{"compound": "Si3GeC6", "space_group": "Cm", "system": "+1.5% biaxial strain in the (100) plane", "method": "hybrid DFT (HSE06)", "calculated smallest direct gap [eV]": 1.901, "energy relative to the unstrained cell [meV/atom]": 7.180, "mean in-plane stress, positive in tension [GPa]": 7.458}
{"compound": "TaPtGa", "space_group": "F-43m", "system": "-2% uniaxial strain along [110]", "method": "DD-RSH-CAM", "calculated smallest direct gap [eV]": 0.901}
{"compound": "BaN2Sn", "space_group": "I-42d", "method": "hybrid DFT (HSE06)", "calculated smallest direct gap [eV]": 2.636}
{"compound": "CSi7", "space_group": "Pmm2", "system": "-2.4% strain applied along the [010] axis", "method": "hybrid DFT (HSE06)", "calculated smallest direct gap [eV]": 0.341, "energy relative to the unstrained cell [meV/atom]": 7.260, "uniaxial stress, positive in tension [GPa]": -5.652}
{"compound": "wurtzite zinc telluride", "space_group": "P63mc", "system": "(11-20) in-plane biaxial strain of +1%", "observed": "ZnTe (P63mc): band gap 2.3 eV (nanostructure, micro-photoluminescence of single nanowires at room temperature)", "method": "DFT (r2SCAN)", "calculated smallest direct gap [eV]": 1.687}
{"compound": "Rb2PbCd2Se4", "space_group": "C2/m", "method": "hybrid DFT (HSE06)", "calculated smallest direct gap [eV]": 2.538}
{"compound": "ditantalum pentoxide", "space_group": "Pmmn", "system": "in the V2O5 lattice", "observed": "unstrained Ta2O5 (Amm2): band gap 4.0 eV (powder, diffuse reflectance)", "method": "DD-RSH-CAM", "calculated smallest direct gap [eV]": 5.559}
{"compound": "Al3As4In3Sb2", "space_group": "P3m1", "system": "under 1 GPa", "method": "revM11", "calculated smallest direct gap [eV]": 5.004}
{"compound": "Ba4SSe3", "space_group": "R-3m", "method": "rev-vdW-DF2", "calculated smallest direct gap [eV]": 2.059}
{"compound": "Br2CdCl2Cs2", "space_group": "I4/mmm", "method": "DFT-PBEsol", "calculated smallest direct gap [eV]": 3.056}
{"compound": "AlAsIn3Sb3", "space_group": "P3m1", "system": "in the Ga3AlAsSb3 lattice", "method": "hybrid DFT (HSE06)", "calculated smallest direct gap [eV]": 0.366}
{"compound": "beta-gallium mononitride", "system": "[110], [001] shear strain component = +1.2%", "observed": "unstrained GaN (zincblende, F-43m): band gap 3.3 eV (low temperature)", "method": "DFT-PBEsol", "calculated smallest direct gap [eV]": 1.698}
{"compound": "monoclinic aluminum orthoniobate", "space_group": "C2/m", "system": "(001) in-plane biaxial strain of -2%", "method": "revPBE0", "calculated smallest direct gap [eV]": 6.170}
{"compound": "BaTeI", "space_group": "Immm", "method": "GW (G0W0@HSE06)", "calculated smallest direct gap [eV]": 3.005}
{"compound": "zircon-type yttrium vanadate", "observed": "band gap 3.8 eV", "method": "hybrid DFT (HSE06)", "calculated smallest direct gap [eV]": 4.494}
{"compound": "LiScSn2O6", "space_group": "R3", "system": "+1.2% uniaxial strain along [0001]", "method": "DFT (LDA)", "calculated smallest direct gap [eV]": 2.806}